According to r2SCAN, Lu2Ru2Rh15 (R-3m) has an average volume per atom of 15.4 Å3/atom.
At the r2SCAN+U level, orthorhombic CoNiLiF<sub>6</sub> (Cmmm, orthorhombic) shows a formation energy per atom of -2.44 eV atom⁻¹.
At the r2SCAN level, monoclinic Mg<sub>2</sub>Ag<sub>2</sub>TeO<sub>6</sub> (C2/m, monoclinic) shows an average volume per atom of 13.8 Å3/atom.
According to r2SCAN, Yb3As2 (R-3) has a ρ of 8.73 g/cm3, a formation energy ΔE<sub>cp</sub> relative to the most competing phases of 52 meV per atom, an E<sub>coh</sub> per atom of 3.72 eV atom⁻¹ and a DOS at the Fermi level of 1.16 per eV per atom.
According to r2SCAN, hexagonal ErLiS<sub>2</sub> (P6<sub>3</sub>mc, hexagonal) has a ρ of 4.93 g/cm3 and a formation energy ΔE<sub>cp</sub> relative to the most competing phases of 24 meV per atom.
At the r2SCAN+U level, monoclinic BiCrO<sub>3</sub> (bismuth chromite) (C2, monoclinic) shows a max. atomic moment of 2.12 Bohr magnetons, a saturation magnetization of 0.39 T and an energy of the lowest non-ferromagnetic order relative to the ferromagnetic state of 10 meV per magnetic atom. In experiments on BiCrO3 (C2/c), the saturation moment per atom is 0.01 μB (in a saturating field, approximate weak net moment of antiferromagnet, below 120 K). In experiments on BiCrO3 (C2/c), the ordered moment is 2.55 μB (for Cr, by neutron diffraction).
According to HSE06, hexagonal Fe<sub>2</sub>MnBa<sub>3</sub>O<sub>9</sub> (P6<sub>3</sub>mc, hexagonal) has a formation energy per atom of -2.12 eV atom⁻¹.
According to PBE, TaBeB (P-6m2) has a shear modulus G of 226 GPa and an elastic modulus (E) of 518 GPa.
At the r2SCAN level, orthorhombic MnBa<sub>2</sub>As<sub>2</sub> (Ibam, orthorhombic) shows a calculated energy gap of 0.98 eV.
According to r2SCAN+rVV10, orthorhombic HgAgOBr (Pmma, orthorhombic) has an average volume per atom of 21.8 Å3/atom.
At the r2SCAN level, orthorhombic MgYCsF<sub>6</sub> (Imma, orthorhombic) shows a formation energy per atom of -3.91 eV atom⁻¹.
At the r2SCAN+U+rVV10 level, orthorhombic In<sub>3</sub>MnNi<sub>2</sub>Cl<sub>9</sub> (Cmmm, orthorhombic) shows an average volume per atom of 23.0 Å3/atom.